At the r2SCAN+rVV10 level, LiSr₂Cu₃Se₄ (Pmc2₁, #26) shows a D_calc of 5.62 g/cm³, an E_hull (compound itself excluded from the hull) of 31 meV atom⁻¹ and a cohesive energy of the solid of 4.08 eV atom⁻¹.
According to DFT-HSE06, RbGaH₂ (Pnma, #62) has a computed energy band gap of 1.85 eV.
At the DFT-r2SCAN level, RhB (Cmcm, #63) shows a formation energy of -0.34 eV atom⁻¹.
At the r2SCAN+rVV10 level, rock-salt ScAs shows a mean atomic volume of 20.3 Å^3/atom. Experimentally, it has a volume of 20.39 Å³/atom (diffraction).
According to DFT-PBE, Sr₂Pt₂In (Immm, #71) has a D_calc of 8.77 g/cm³, an E_hull (compound itself excluded from the hull) of 33 meV atom⁻¹, a cohesive energy of the solid of 4.11 eV atom⁻¹ and a density of states at the Fermi level of 0.53 per eV per atom.
At the DFT code (r2SCAN) level, GaAs, doped with 10^19.6 cm⁻³ Be, grown at 900 °C with anion share 0.58 shows a log₁₀(p/cm⁻³) of 19.60, an acceptor level measured from the valence-band edge of 0.0202 eV, a solid solubility as log10(atoms/cm³) of 20.79 and a thermodynamic supersaturation of -0.689 eV.
According to r2SCAN+rVV10, CuSe₃I (Pmna, #53) has a net spin moment of 0.00 μB/atom.
At the r2SCAN+D4 level, LuTeBr (C2/m, #12) shows a mean atomic volume of 34.2 Å^3/atom.
At the r2SCAN, with faces that PET-OMat relaxed and DFT didn't level, Ag₂RhO₂ (P3̄m1, #164) (face: (0 0 1)) shows a formation energy ΔEf of a 5 nm nanocrystal, based on slabs optimized with a machine-learning force field alone of -0.478 eV atom⁻¹.
At the VASP (PBEsol) level, GaAs–GaP alloy (35% GaP) doped with Be to 10^18.3 cm⁻³, grown at 720 °C, anion share 0.75 and a hydrogen partial pressure of 10^−1 bar, with a post-growth anneal at 550 °C shows a log₁₀(p/cm⁻³) of 18.25, an acceptor level measured from the valence-band edge of 0.0268 eV, a log₁₀(compensating charge density/cm⁻³) of 14.17 and a thermodynamic supersaturation of -0.752 eV.
At the r2SCAN+rVV10 level, Cs₂PdPt₂S₄ (Fmmm, #69) (species: O2) shows an energy released on O₂ uptake of 4.94 eV per molecule and a first-step O₂ uptake by mass of 4.8 %.
At the DFT-r2SCAN level, Si: the Si(001) surface with 1 C, 2 O and 3 H added, structure ef4863 shows an energy relative to the initial configuration of -0.74 eV.
According to DFT-r2SCAN, a neutral oxygen vacancy in Al₅Ge₂O₄(AsO₄)₅ (P1, #1) (O-rich) has an E_f of 2.04 eV.
According to our DFT code (LDA, charged gate), the H/Si₂/Cl stack (1% tensile strain, 1.65e13 holes/cm²) has a bandgap Stark shift of -29 meV, a gate voltage of -1.67 V and a capacitance-equivalent oxide thickness of 1.70 nm.
According to BEEF-vdW, Os₂Pt₂Ag (P3̄m1, #164) has a D_calc of 18.61 g/cm³ and a density of states at the Fermi level of 0.91 per eV per atom.
At the PBE+U level, Pd(100)|NiO|NiO|MgO at +1.4% strain shows a work function W of 3.51 eV, a ΔE_ord of 82.3 meV and an interfacial separation energy of 0.836 J m-2.
According to DFT-r2SCAN, LaIrAl₄Si₂ (P4/mmm, #123) has a net spin moment of 0.00 μB/atom.
At the VASP (PBEsol with hybrid band edges) level, 4H-SiC co-doped with Al (10^20.2 cm⁻³) and Ge (10^19.8 cm⁻³) and grown at 2075 °C with an anion share of 0.9 shows a log₁₀(p/cm⁻³) of 17.84, an acceptor level measured from the valence-band edge of 0.354 eV, a log₁₀(compensating charge density/cm⁻³) of 18.06 and a thermodynamic supersaturation of 0.00736 eV.
According to r2SCAN+rVV10, PbInBr3 (Cmcm) has a formation energy of -0.91 eV atom⁻¹.
At the r2SCAN+rVV10 level, SrBNCl₂ (P3̄m1, #164) shows a formation energy of -2.29 eV atom⁻¹.
According to band alignment in G0W0 (on r2SCAN's bands), the InSnF₃ (0001) surface (R3̄, #148) (against: Si) has a G0W0 ionization potential of 6.28 eV, an EA (G0W0) of 2.52 eV, a G0W0 electron injection barrier from Si at the most stable facet of 2.10 eV, a hole barrier height from Si (G0W0, most stable facet) of 0.35 eV and a lower of the G0W0 electron and hole injection barriers from silicon of 0.35 eV.
According to r2SCAN+rVV10, BeNiF6 (P21/c) has a net spin moment of 0.00 μB/atom.
At the rev-vdW-DF2 level, Y₂PBr₂ (R3̄m, #166) shows a formation energy of -1.86 eV atom⁻¹.
According to DFT-r2SCAN, Rh2P (Fm-3m) has a D_calc of 9.42 g/cm³, a cohesive energy of the solid of 5.60 eV atom⁻¹ and a density of states at the Fermi level of 0.303 per eV per atom. In experiments on Rh2P (Fm-3m), the density is 9.13 g/cm³ (cubic).